First-principles data

We ran PET-OMat-S (machine-learned potential) on ZnSrBaGe in Amm2, No. 38 (remark: without LO-TO splitting) and found that its highest Γ-point phonon frequency is 154 cm^-1. We ran AM05+SOC on Al3RhCo2 in P4/mmm, No. 123 and found that its calculated band gap is 0.00 eV. When Sn3S2SeTe3 in R3, No. 146 is calculated with r2SCAN+rVV10, the volume per atom is 28.3 Å³ per atom. When Cd2BaF6 in Immm, No. 71 is calculated with HSE06+BSE, the electron–hole binding energy of the lowest direct excitonic state is 0.951 eV and the n(589 nm) with excitonic effects is 1.665. We ran GGA-PBEsol on SnCdZnMgSe4 in I-4, No. 82 and found that its calculated smallest direct gap is 1.564 eV. When LaAuSb in P3m1 is calculated with r²SCAN, the volume per atom is 27.3 Å³ per atom. Experimentally, LaAuSb (P63/mmc) has a volume of 26.13 Å³/atom (295 K, diffraction). We ran PET-OMAD-S (machine-learned potential) on SnHgCu2S2Se2 in Fmm2, No. 42 and found that its wavenumber of the lowest-lying optical phonon at the Brillouin zone centre (negative if imaginary) is 37.46 cm^-1, its lattice thermal conductivity at room temperature, averaged over x, y and z is 1.797 W/mK and its mean κ_lat of the monoisotopic crystal at room temperature is 1.808 W/mK. We ran CAM-B3LYP+SOC on InK2I5 in C2, No. 5 and found that its bulk modulus B_0 is 6 GPa.